According to PET-OMat-S+D3(BJ) (machine-learned potential), ordered In0.25Ga0.75Se (P3m1) (remark: without LO-TO splitting) has a highest zone-center phonon of 293 cm-1.
At the PET-OMAD-S (machine-learned potential) level, ZrSi7C8 (P3m1) (remark: without LO-TO splitting) shows a highest zone-center phonon of 897 cm-1.
At the GGA-PBE level, InGaNSb (P3m1) (remark: without LO-TO splitting) shows a highest zone-center phonon of 644 cm-1.
At the GGA-PBE level, a two-dimensional (2D) nanosheet of WPCl (remark: without LO-TO splitting) shows a highest zone-center phonon of 383 cm-1.
According to SevenNet-0 (machine-learned potential), ordered ScIn0.5Ga0.5O3 (P-3m1) (remark: without LO-TO splitting) has a highest zone-center phonon of 609 cm-1.
According to GGA-PBE, ordered In0.5Ga0.5P (Pmn21) (-1.5% biaxial strain in the (001) plane) (remark: without LO-TO splitting) has a highest zone-center phonon of 359 cm-1. When unstrained In0.5Ga0.5P (alloy, F-43m) is measured, the highest zone-centre phonon is 372 cm⁻¹ (infrared transmission).
At the GGA-PBE level, PbSb2O6-type SrSb2O6 (P-31m) (-3.6% biaxial strain in the (0001) plane, other dimensions held) (remark: without LO-TO splitting) shows a highest zone-center phonon of 675 cm-1.
According to MACE-MPA-0 (machine-learned potential), ordered CoCuIn0.5Ga0.5 (P-6m2) (remark: without LO-TO splitting) has a highest zone-center phonon of 256 cm-1.
According to rev-vdW-DF2, SiSe2 (Ibam) (on the lattice of SiS2) (remark: without LO-TO splitting) has a highest zone-center phonon of 503 cm-1. Experiment gives unstrained SiSe2 (bulk chain structure of edge-sharing tetrahedra, Ibam) a highest zone-centre phonon of 515 cm⁻¹ (Raman).
According to GGA-PBE, VZn2Al (P4/mmm) (remark: without LO-TO splitting) has a highest zone-center phonon of 327 cm-1.
At the SevenNet-0 (machine-learned potential) level, Fe3Co2Ni7 (P-4m2) (remark: without LO-TO splitting) shows a highest zone-center phonon of 273 cm-1.
According to GGA-PBEsol, a two-dimensional (2D) nanosheet of ZrNCl (+1.2% biaxial strain in its plane) (remark: without LO-TO splitting) has a highest zone-center phonon of 620 cm-1.
At the MACE-MPA-0 (machine-learned potential) level, Nb2SiAs (P63/mmc) (remark: without LO-TO splitting) shows a highest zone-center phonon of 359 cm-1.
At the GGA-PBEsol level, GaTaC2 (P63mc) (remark: without LO-TO splitting) shows a highest zone-center phonon of 791 cm-1.
At the SevenNet-0 (machine-learned potential) level, NbAs (I41md) (remark: without LO-TO splitting) shows a highest zone-center phonon of 217 cm-1. Experiment gives it a highest zone-centre phonon of 268 cm⁻¹ (at room temperature, by Raman spectroscopy, on a single crystal).
According to r²SCAN, TaB (Fm-3m) (remark: without LO-TO splitting) has a highest zone-center phonon of 590 cm-1.
According to r²SCAN, Au3Si (Fm-3m) (remark: without LO-TO splitting) has a highest zone-center phonon of 113 cm-1.
According to GGA-PBE, MgHgSe2 (P63mc) (remark: without LO-TO splitting) has a highest zone-center phonon of 290 cm-1.
At the SevenNet-l3i5 (machine-learned potential) level, Li2PCl5 (I4/m) (remark: without LO-TO splitting) shows a highest zone-center phonon of 497 cm-1.
At the PET-MAD-S 1.6 (machine-learned potential) level, ordered Sn0.5Ge0.25Si0.25 (P-4m2) (at 6 GPa) (remark: without LO-TO splitting) shows a highest zone-center phonon of 369 cm-1.
At the SevenNet-l3i5 (machine-learned potential) level, Cu4InGa3O8 (P-3m1) (remark: without LO-TO splitting) shows a highest zone-center phonon of 701 cm-1.
At the PBE+D3(BJ) level, ordered W0.5Mo0.5SSe (Pm) (+4.5% uniaxial strain along [100], other dimensions held) (remark: without LO-TO splitting) shows a highest zone-center phonon of 416 cm-1.
According to SevenNet-l3i5 (machine-learned potential), Pb7S6Se (R3m) (remark: without LO-TO splitting) has a highest zone-center phonon of 225 cm-1.
According to r²SCAN, a two-dimensional (2D) nanosheet of WSe2 (remark: without LO-TO splitting) has a highest zone-center phonon of 307 cm-1.